Al₄Ca₄P₄CN₃ [I4mm], in the Ca₄Fe₄P₄CN₃ lattice | HSE06 | calculated band gap Eg: 0.00 eV
Br3F [Cmc21] | r2SCAN+D3(BJ) | calculated band gap Eg: 1.63 eV
Hf3Pb2 [P4/mbm] | HSE06 | calculated band gap Eg: 0.00 eV
Zn3N2 [P-3m1] | PBEsol | calculated band gap Eg: 0.00 eV; vs measured: Zn3N2 (Ia-3): optical gap = 1.28 eV (film, optical transmission)
ZnBaC₂O₆ [R-3m] | r2SCAN | calculated band gap Eg: 3.85 eV
BeZnTe2 [P-4m2], -0.75% biaxial strain in the (001) plane | TASK | calculated band gap Eg: 2.50 eV
minrecordite ZnCaC₂O₆ | PBEsol | calculated band gap Eg: 4.05 eV
Y3Fe2Co6Ni [R-3m] | PBEsol | calculated band gap Eg: 0.00 eV